First-principles data

When a Pt_{Ti} center in L12 TiRh3 (1/8 substitution) is calculated with r2SCAN, the substitution energy is 2.7 eV. When V3Al [Cmmm] is calculated with PBEsol, the mean density of states in a window of roughly ±0.4 eV centred on EF is 1.162 states/eV per atom. We ran PET-OMAD-S (machine-learned potential) on triclinic In3Ga3N3PAs2 [P1] and found that its polycrystalline P-wave velocity is 4.638 km s⁻¹, its isotropic aggregate VS is 2.224 km s⁻¹ and its Debye temperature from elastic wave velocities is 281.7 K. When cubic LaYRhCu [F-43m] is calculated with PET-OMAD-S (machine-learned potential), the min. optical phonon freq. at Γ (imag. as negative) is 63.88 cm^-1. When a Hf_{Ta} center in wolframite-type ScTaO4 (12.5% Hf doping) is calculated with HSE06, the calculated largest gap near EF is 4.878 eV, the calculated gap between the highest occupied and lowest unoccupied levels is 0.447 eV, the net μ_spin per cell is 1 μB and the maximum spin magnetic moment on a single atom is 0.392 μB. When tetragonal SrMg2PtGa [I4mm] is calculated with HSE06, the mean density of states in a window of roughly ±0.2 eV centred on EF is 0.440 states/eV per atom. When orthorhombic LiRuO3 [Pnma] is calculated with r2SCAN+D3(BJ)-ATM, the average volume per atom is 9 Å3/atom. We ran HSE12 on an I_{Se} center (site 4 of 4) in monoclinic MgZnSSe [Pm] (1/8 substitution) and found that its calculated largest gap near EF is 1.568 eV, its calculated gap between the highest occupied and lowest unoccupied levels is 0.470 eV, its net μ_spin per cell is 0.982 μB and its maximum spin magnetic moment on a single atom is 0.169 μB. When monoclinic In6SnP4As2Sb [C2] (close dopant pair) is calculated with CHGNet 0.3.0 (machine-learned potential) (remark: doubtful: the cell, or its vacuum, may be too small for this result), the binding energy Eb of the defect pair (negative for attraction) is -0.045 eV. We ran HSE06 on an atomically thin sheet of monoclinic ordered WSe0.5Te1.5 [Cm] (1 ML) (remark: doubtful) and found that its electron affinity is 3.3 eV. When a (100)-oriented surface of monoclinic Fe2Co2Al7 [C2/m] (8.9 Å thick film) is calculated with HSE06, the magnetization M is 0.6 μ_B/atom. We ran HSE06 on double perovskite Ba2ScTaO6 [Fm-3m] and found that its lattice parameter along the a axis is 8.227 Å, its calculated density is 7.115 g cm⁻³, its mean nearest-neighbour distance is 2.190 Å and its average nearest-neighbor distance around Ba (CN = 12) is 2.909 Å. As measured, it has a = 8.226 Å (powder, synchrotron X-ray diffraction). When a (010)-oriented surface of monoclinic InAlTe3 [Cc] (19.3 Å thick film) is calculated with HSE06, the E_vac − E_VBM is 5.5 eV. When an atomically thin sheet of Si2Te is calculated with PBEsol, the electron work function is 4.0 eV. We ran r2SCAN on rhombohedral NiPbF6 [R-3] and found that its lattice parameter along the a axis is 5.105 Å and its unit-cell edge length c is 14.20 Å. When it is measured, a = 5.21, c = 14 Å. When a Ga_{Al} center in tetragonal WZnAl2 [I4/mmm] (1/18 substitution) is calculated with r2SCAN, the lattice parameter along the a axis is 3.763 Å, the unit-cell edge length c is 8.238 Å, the average distance from the impurity site to the 12 nearest atoms is 2.752 Å and the change in average atomic volume is -0.035 %.